* TiVWNbO₈ [Pmmm, No. 47]: PBE+U density of states within about 0.4 eV of the Fermi energy 0.357 states/eV per atom, spin polarization P close to the Fermi level 49.55 %, maximum site-projected spin moment 1.729 μB
* indium gallium telluride In₂GaTe₃ [P3̄m1, No. 164]: rSCAN density of states within about 0.4 eV of the Fermi energy 0.415 states/eV per atom
* hafnium molybdenum tungsten nitride Hf₃Mo₂WN₆ [P6̄2m, No. 189]: r2SCAN density of states within about 0.4 eV of the Fermi energy 0.440 states/eV per atom, enthalpy of mixing ΔH_mix from the P6̄m2 end members HfWN₂ and HfMoN₂ -1.504 meV atom⁻¹
* rock-salt HfN, S_N, 1 in 16: RPBE density of states within about 0.4 eV of the Fermi energy 0.298 states/eV per atom
* nickel cobalt sulfide NiCo₂S₄ [I4₁/amd, No. 141], Cu_Ni, 1 in 4: PBEsol density of states within about 0.4 eV of the Fermi energy 0.507 states/eV per atom
* tungsten nitride WN [P6₃mc, No. 186]: LDA density of states within about 0.4 eV of the Fermi energy 0.636 states/eV per atom
* rhenium ruthenium boride ReRuB₄ [P6̄m2, No. 187], neutral Va_B (site 2 of 2), 24-atom cell: PBEsol density of states within about 0.4 eV of the Fermi energy 0.268 states/eV per atom
* HfZrCN [R3m, No. 160], Pb_Hf, 1 in 7: PBE density of states within about 0.4 eV of the Fermi energy 0.247 states/eV per atom
* ordered In₀.₅Ga₀.₅Te [R3̄m, No. 166], Pd_In, 1 in 7: optB88-vdW density of states within about 0.4 eV of the Fermi energy 0.360 states/eV per atom
* cobalt platinum silicide CoPtSi₂ [Pmc2₁, No. 26], In_Si (next to 4 Co, 2 Pt and 2 Si), 6.25% In: PBE density of states within about 0.4 eV of the Fermi energy 0.297 states/eV per atom
* MoAl5 [P-1], neutral Al vacancy (next to 9 Al and 3 Mo), 36-atom cell: PBEsol density of states within about 0.4 eV of the Fermi energy 0.215 states/eV per atom
* SnSi2Ge3 [P3m1], neutral Sn interstitial, 24-atom cell: r2SCAN density of states within about 0.4 eV of the Fermi energy 0.243 states/eV per atom
* Laves phase CsBi₂, Sn_Bi, 1 in 16: r2SCAN (remark: doubtful) density of states within about 0.4 eV of the Fermi energy 0.348 states/eV per atom
* intermetallic ScZr [P3m1, No. 156], neutral Va_Zr (site 5 of 5), 40-atom cell: rSCAN density of states within about 0.4 eV of the Fermi energy 1.335 states/eV per atom
* potassium molybdenum silver carbide KMo₂AgC₂ [P6̄m2, No. 187], Cu_Ag, 1 in 4: RPBE density of states within about 0.4 eV of the Fermi energy 0.666 states/eV per atom
* intermetallic Ta₂NbIr [Fm3̄m, No. 225], Ti_Nb, 1 in 8: PBEsol density of states within about 0.4 eV of the Fermi energy 0.541 states/eV per atom
* Si₃Ge₂Sn [P3m1, No. 156], Sb_Sn, 1 in 4: LDA density of states within about 0.4 eV of the Fermi energy 0.157 states/eV per atom
* spinel Ni₃S₄, neutral Va_S, 28-atom cell: SCAN density of states within about 0.4 eV of the Fermi energy 0.515 states/eV per atom
* Ta4CN [P-3m1]: SCAN density of states within about 0.4 eV of the Fermi energy 0.347 states/eV per atom
* C15 HfFe₂, neutral Hf_Fe, 24-atom cell: PBEsol density of states within about 0.4 eV of the Fermi energy 0.872 states/eV per atom, spin polarization P close to the Fermi level -6.88 %, total spin magnetic moment of the cell 22.02 μB, maximum site-projected spin moment 1.838 μB
* actinium hydride AcH₂ [Fm3̄m, No. 225], F_H, 1 in 32: PBEsol density of states within about 0.4 eV of the Fermi energy 0.292 states/eV per atom
* intermetallic ThAl₂ [Fd3̄m, No. 227], Ge_Al, 1 in 16: r2SCAN+rVV10 density of states within about 0.4 eV of the Fermi energy 0.720 states/eV per atom
* intermetallic IrCu₅Al₆ [Pmmm, No. 47], Li_Cu (next to 8 Al, 5 Cu and 1 Ir), 1 in 10: PBEsol density of states within about 0.4 eV of the Fermi energy 0.235 states/eV per atom
* sodium palladium oxide NaPd₃O₄ [Pm3̄n, No. 223]: LAK density of states within about 0.4 eV of the Fermi energy 0.346 states/eV per atom
* GeSi₃C₃Sn [P3m1, No. 156], neutral Si_Sn, 32-atom cell: PBEsol density of states within about 0.4 eV of the Fermi energy 0.206 states/eV per atom
* Sn₇GeSi₄C₄ [Cm, No. 8]: PBEsol density of states within about 0.4 eV of the Fermi energy 0.333 states/eV per atom, enthalpy of mixing ΔH_mix from the Pmn21 end members Ge₂SiC and Sn₂SiC 1.912 meV atom⁻¹
* intermetallic LaY₃Al₈ [P4̄m2, No. 115], neutral Va_Y (next to 12 Al and 4 Y), 24-atom cell: PBE density of states within about 0.4 eV of the Fermi energy 0.527 states/eV per atom
* ScFeGe [P31m]: r2SCAN density of states within about 0.4 eV of the Fermi energy 0.578 states/eV per atom, spin polarization P close to the Fermi level -32.88 %, maximum site-projected spin moment 2.857 μB; vs measured: ScFeGe (hexagonal Fe2P-type, P-62m): ordered moment = 0.53 μB (single crystal, for Fe, 4 K, single-crystal neutron diffraction)
* YNi₂B₂C [I4/mmm, No. 139], neutral Bᵢ, 30-atom cell: PBEsol density of states within about 0.4 eV of the Fermi energy 0.406 states/eV per atom
* tin carbide SnC [R3m, No. 160], neutral Cuᵢ, 32-atom cell: PBEsol density of states within about 0.4 eV of the Fermi energy 0.135 states/eV per atom
* NbSiC₂ [P3m1, No. 156], P_C (next to 3 Si), 1 in 16: PBE density of states within about 0.4 eV of the Fermi energy 0.295 states/eV per atom
* rock-salt TiC, Bi_Ti, 1 in 16: PBE density of states within about 0.4 eV of the Fermi energy 0.224 states/eV per atom